Relaxed structures from a DFT study of Sn on Zn's site in ZnTe (F-43m)

They can include metastable forms and reference structures, such as a clean host or a free molecule. Learned potentials proposed many of the starting structures, and made any amorphous part.

A periodic cell (SnTe27Zn26), relaxed in r2SCAN+rVV10 with forces of up to 0.18 eV/Å left:
54
Lattice="9.1221 0 -9.1221 0 9.1221 -9.1221 9.1221 9.1221 0" pbc="T T T"
Zn 15.133 15.171 -18.12
Te 10.381 10.383 -16.985
Te 13.574 13.567 -16.741
Te 16.517 16.601 -16.384
Zn 12.02 9.136 -15.345
Zn 9.127 12.024 -15.336
Zn 15.177 12.154 -15.212
Zn 12.164 15.173 -15.201
Zn 9.16 6.06 -15.102
Te 13.572 10.617 -13.793
Te 10.623 13.57 -13.789
Te 16.713 13.649 -13.689
Te 13.695 16.685 -13.672
Te 10.667 7.61 -13.641
Te 7.629 10.692 -13.608
Zn 3.208 9.223 -12.216
Zn 15.149 9.242 -12.214
Zn 12.154 12.156 -12.191
Zn 9.248 15.177 -12.226
Zn 6.103 6.063 -12.144
Zn 12.234 6.154 -12.103
Zn 9.141 9.132 -12.125
Zn 6.167 12.278 -12.079
Te 16.577 10.931 -10.78
Te 10.986 16.601 -10.841
Te 13.678 13.652 -10.655
Te 10.683 4.606 -10.62
Te 7.607 7.592 -10.637
Te 13.751 7.666 -10.58
Te 4.638 10.693 -10.614
Te 10.661 10.655 -10.611
Te 7.683 13.791 -10.56
Zn 3.148 6.059 -9.082
Zn 9.141 6.115 -9.102
Zn 6.12 9.133 -9.102
Zn 12.188 9.167 -9.073
Zn 2.906 12.023 -9.119
Zn 9.166 12.196 -9.08
Zn 6.045 3.154 -9.03
Te 7.626 4.607 -7.559
Te 4.605 7.612 -7.574
Te 10.668 7.617 -7.576
Te 7.637 10.655 -7.583
Te 10.676 13.735 -7.57
Te 13.701 10.684 -7.546
Zn 9.172 9.166 -6.054
Zn 3.081 3.12 -6.038
Zn 6.141 6.153 -6.009
Zn 6.024 0.105 -5.917
Te 4.615 4.615 -4.505
Te 7.663 7.666 -4.49
Te 10.7 10.681 -4.538
Zn 0.087 3.147 -3.071
Sn 8.48 8.451 -0.638

A periodic cell (SnTe27Zn26, charge -2), relaxed in r2SCAN+rVV10 with forces of up to 0.15 eV/Å left:
54
Lattice="9.1221 0 -9.1221 0 9.1221 -9.1221 9.1221 9.1221 0" pbc="T T T"
Te 10.514 10.448 -16.843
Te 13.581 13.548 -16.721
Te 16.267 16.438 -16.224
Zn 12.202 9.258 -15.168
Zn 12.173 15.181 -15.182
Zn 15.263 12.237 -15.116
Te 10.635 13.555 -13.762
Te 10.685 7.651 -13.672
Te 16.833 13.745 -13.733
Te 13.686 16.736 -13.69
Te 7.608 10.697 -13.648
Te 13.728 10.695 -13.63
Zn 9.106 9.12 -12.152
Zn 18.101 12.198 -12.163
Zn 15.185 15.036 -12.206
Zn 9.193 15.204 -12.222
Zn 12.158 6.092 -12.147
Zn 15.262 9.209 -12.104
Zn 6.138 12.256 -12.096
Zn 12.259 12.255 -12.091
Te 11.262 16.329 -11.113
Te 10.62 4.552 -10.656
Te 7.564 7.574 -10.683
Te 10.647 10.639 -10.663
Te 13.696 7.612 -10.634
Te 16.806 10.628 -10.571
Te 4.589 10.69 -10.63
Te 7.658 13.767 -10.565
Te 13.69 13.734 -10.537
Zn 15.237 12.189 -9.25
Sn 9.028 17.199 -9.263
Zn 12.026 2.958 -9.102
Zn 9.108 6.103 -9.136
Zn 6.08 9.107 -9.137
Zn 12.155 9.141 -9.106
Zn 9.136 12.128 -9.098
Zn 15.087 6.048 -9.049
Zn 2.283 6.858 -8.536
Te 7.6 4.556 -7.609
Te 10.647 7.588 -7.595
Te 7.576 10.629 -7.602
Te 13.695 10.68 -7.639
Te 10.689 13.535 -7.59
Te 4.576 7.638 -7.548
Zn 0.541 6.756 -6.787
Zn 9.145 2.966 -6.199
Zn 3.07 3.008 -6.053
Zn 6.102 6.082 -6.07
Zn 9.133 9.135 -6.088
Zn 5.971 0.17 -5.987
Te 10.605 10.676 -4.554
Te 4.576 4.563 -4.54
Te 7.614 7.609 -4.536
Zn 3.109 0.153 -3.131

A periodic cell (SnTe27Zn26, charge -4), relaxed in r2SCAN+rVV10 with forces of up to 0.17 eV/Å left:
54
Lattice="9.1221 0 -9.1221 0 9.1221 -9.1221 9.1221 9.1221 0" pbc="T T T"
Zn 12.161 12.123 -18.175
Zn 15.456 15.495 -17.994
Sn 17.494 17.023 -17.519
Te 10.587 10.551 -16.9
Te 13.685 13.641 -16.804
Zn 17.992 15.507 -15.483
Zn 12.103 9.196 -15.281
Zn 9.222 12.083 -15.281
Te 15.296 16.389 -15.339
Zn 15.203 12.211 -15.211
Zn 12.253 15.179 -15.182
Te 10.633 7.567 -13.774
Te 7.615 10.658 -13.765
Te 13.717 10.595 -13.72
Te 10.641 13.609 -13.731
Te 16.785 13.671 -13.713
Te 13.177 16.58 -13.173
Zn 9.148 9.127 -12.283
Zn 12.2 12.147 -12.202
Zn 18.153 12.146 -12.186
Zn 6.173 12.197 -12.214
Zn 15.182 15.184 -12.238
Zn 12.15 6.189 -12.149
Zn 15.282 9.201 -12.098
Zn 9.231 15.174 -12.124
Te 10.674 4.54 -10.686
Te 7.619 7.594 -10.707
Te 10.677 10.588 -10.684
Te 4.614 10.703 -10.654
Te 7.625 13.67 -10.651
Te 13.766 7.575 -10.636
Te 16.885 10.581 -10.595
Te 13.731 13.608 -10.645
Te 10.558 16.776 -10.533
Zn 9.17 6.085 -9.168
Zn 6.106 9.126 -9.158
Zn 15.274 12.092 -9.206
Zn 9.196 12.181 -9.18
Zn 12.149 15.171 -9.21
Zn 12.269 9.122 -9.147
Te 7.64 4.553 -7.635
Te 4.569 7.59 -7.647
Te 10.705 7.588 -7.613
Te 7.638 10.642 -7.625
Te 13.749 10.655 -7.617
Te 10.677 13.662 -7.61
Zn 6.961 0.443 -6.968
Zn 3.114 3.072 -6.145
Zn 6.13 6.112 -6.11
Zn 9.171 9.122 -6.089
Te 4.585 4.601 -4.567
Te 10.658 10.707 -4.598
Te 7.661 7.591 -4.548
Zn 2.835 0.188 -2.824

A periodic cell (SnTe27Zn26, charge -1, atomic moments summing to 0.4 μB), relaxed in r2SCAN+rVV10 with forces of up to 0.11 eV/Å left:
54
Lattice="9.1221 0 -9.1221 0 9.1221 -9.1221 9.1221 9.1221 0" pbc="T T T"
Zn 12.019 12.058 -18.197
Te 10.486 10.434 -16.833
Te 13.571 13.559 -16.744
Te 16.081 16.397 -16.092
Zn 9.164 12.096 -15.302
Zn 9.093 6.109 -15.153
Zn 12.119 9.157 -15.248
Zn 15.18 12.187 -15.179
Zn 12.184 15.189 -15.197
Te 10.649 13.598 -13.752
Te 10.625 7.62 -13.669
Te 13.688 10.591 -13.69
Te 7.607 10.734 -13.63
Te 16.751 13.579 -13.6
Te 13.636 16.748 -13.643
Zn 12.19 12.16 -12.187
Zn 15.211 15.198 -12.197
Zn 12.139 6.108 -12.137
Zn 9.104 9.149 -12.147
Zn 15.25 9.165 -12.113
Zn 18.181 12.071 -12.039
Te 11.011 16.654 -10.994
Te 13.764 13.605 -10.667
Te 10.627 4.542 -10.637
Te 7.594 7.597 -10.649
Te 13.668 7.621 -10.625
Te 4.605 10.735 -10.627
Te 10.637 10.671 -10.636
Te 7.657 13.816 -10.605
Te 16.829 10.461 -10.497
Zn 6.183 2.988 -9.172
Zn 3.147 6.099 -9.225
Zn 9.129 6.09 -9.124
Zn 15.115 6.085 -9.077
Zn 12.153 9.15 -9.1
Zn 6.097 9.157 -9.136
Zn 9.131 12.215 -9.114
Sn 8.985 17.053 -8.966
Te 10.629 13.813 -7.654
Te 7.608 4.557 -7.605
Te 4.576 7.618 -7.624
Te 10.65 7.598 -7.592
Te 7.612 10.678 -7.606
Te 13.634 10.742 -7.615
Zn 2.998 3.176 -6.118
Zn 6.107 6.122 -6.095
Zn 9.145 9.159 -6.087
Zn 5.911 0.253 -5.92
Te 4.564 4.621 -4.559
Te 7.63 7.622 -4.565
Te 10.632 10.738 -4.6
Zn 3.154 0.219 -3.153
Zn 9.226 6.107 -3.122
Zn 6.125 3.183 -2.987

A periodic cell (SnTe27Zn26, charge -1, atomic moments summing to 0.4 μB), relaxed in r2SCAN+rVV10:
54
Lattice="9.1221 0 -9.1221 0 9.1221 -9.1221 9.1221 9.1221 0" pbc="T T T"
Zn 12.031 12.073 -18.175
Te 10.482 10.416 -16.884
Te 13.592 13.59 -16.723
Te 16.24 16.565 -16.23
Zn 12.101 9.17 -15.265
Zn 9.192 12.074 -15.331
Zn 15.182 12.181 -15.179
Zn 12.185 15.205 -15.18
Zn 9.047 6.114 -15.102
Te 10.641 13.595 -13.768
Te 10.624 7.631 -13.663
Te 13.667 10.602 -13.697
Te 13.694 16.765 -13.674
Te 7.619 10.755 -13.631
Te 16.729 13.599 -13.599
Zn 6.08 6.086 -12.167
Zn 12.186 12.182 -12.183
Zn 9.093 2.987 -12.053
Zn 12.146 6.127 -12.13
Zn 9.107 9.167 -12.147
Zn 15.236 9.171 -12.129
Te 11.143 16.566 -11.121
Te 10.641 4.561 -10.625
Te 7.601 7.61 -10.643
Te 13.676 7.633 -10.614
Te 10.638 10.686 -10.628
Te 4.615 10.757 -10.619
Te 13.774 13.596 -10.639
Te 7.641 13.818 -10.595
Te 16.826 10.494 -10.539
Sn 8.949 17.065 -9.286
Zn 3.152 6.108 -9.195
Zn 6.194 2.986 -9.147
Zn 9.131 6.105 -9.112
Zn 6.1 9.167 -9.133
Zn 12.161 9.169 -9.097
Zn 9.135 12.235 -9.109
Zn 15.114 6.101 -9.04
Te 7.621 4.562 -7.599
Te 4.583 7.631 -7.615
Te 10.659 7.617 -7.584
Te 7.619 10.688 -7.603
Te 13.634 10.758 -7.601
Te 10.602 13.862 -7.643
Zn 2.994 3.218 -6.127
Zn 6.117 6.129 -6.094
Zn 9.149 9.171 -6.081
Zn 5.938 0.263 -5.924
Te 4.565 4.641 -4.557
Te 7.632 7.635 -4.565
Te 10.645 10.756 -4.606
Zn 3.204 0.262 -3.18
Zn 9.199 6.104 -3.118
Zn 6.127 3.193 -2.994
